LaSrBr5 in Cc was studied in r²SCAN, where its theoretical density equals 4.63 g/cm3, its energy above the convex hull of competing phases equals 24 meV per atom and its cohesive energy Ec equals 4.10 eV/atom.

Within rev-vdW-DF2, ZnLiN in P4/nmm is found to have a formation enthalpy of -0.3 eV/atom. As measured, ZnLiN (F-43m) has a formation enthalpy of -137 kJ/mol, or -0.475 eV/atom (powder, high-temperature oxide melt drop solution calorimetry).

Ag3Cs3Sb2 in R-3m was studied in GGA-PBEsol, where its formation enthalpy equals -0.3 eV/atom.

Within HSE, WSBr4 in I4 is found to have a calculated E_gap of 2.2 eV.

ReSeS in F-43m was studied in r²SCAN, where its net spin moment equals 0.0 μB per atom.

Within DD-RSH-CAM with spin-orbit coupling, NaAlTe2 in I-42d is found to have a calculated E_gap of 3.5 eV.

Ti2Nd2O7 in P-1 was studied in r²SCAN (remark: without LO-TO splitting), where its highest phonon wavenumber at q = 0 (without LO–TO splitting) equals 812 cm^-1.

CrB-type ScSi in Cmcm was studied in r²SCAN, where its net spin moment equals 0.0 μB per atom.